When PdCu2Sb2 in P6_3/mmc, No. 194 is calculated with r2SCAN+rVV10, the V/N is 18.1 Å³/atom.
We ran r2SCAN on Sc2Ga3N5 in Pm, No. 6 and found that its V/N is 12.2 Å³/atom.
We ran PBE0 on Ca2CoO4 in Fddd, No. 70 and found that its V/N is 14.0 Å³/atom.
We ran r2SCAN+rVV10 on xenon dibromide in Pmma, No. 51 and found that its V/N is 39.9 Å³/atom.
When LiSr3OsO6 in C2, No. 5 is calculated with r2SCAN, the V/N is 15.5 Å³/atom.
When Mg3RuO5 in C2/m, No. 12 (ISPIN = 1) is calculated with r2SCAN, the V/N is 10.4 Å³/atom.
We ran r2SCAN+U on NiIrSbO6 in P42nm and found that its V/N is 10.8 Å³/atom.
When Co3Ni4H3 in R-3m, No. 166 is calculated with r2SCAN, the V/N is 8.1 Å³/atom.
When Na2LiVO4 in I-4 is calculated with r2SCAN, the V/N is 12.9 Å³/atom.
When (O2)Al2F7 in P-1, No. 2 is calculated with r2SCAN+rVV10, the V/N is 11.0 Å³/atom.
When YAu4P2F in P21/m is calculated with r2SCAN+rVV10, the V/N is 17.9 Å³/atom.
When CoPdS2 in C2, No. 5 is calculated with r2SCAN, the V/N is 18.1 Å³/atom.
We ran r2SCAN on KLi4Ba3H11 in P2_12_12_1, No. 19 and found that its V/N is 13.6 Å³/atom.
We ran r2SCAN+U on CuMnO2 in Pnma, No. 62 and found that its V/N is 11.6 Å³/atom. Experiment gives CuMnO2 (C2/m) a volume of 11.38 Å³/atom (diffraction).
We ran r2SCAN+U on CoPdZrO6 in P312 and found that its V/N is 10.7 Å³/atom.
When NdCoSi in I4_1md, No. 109 is calculated with r2SCAN, the V/N is 19.7 Å³/atom.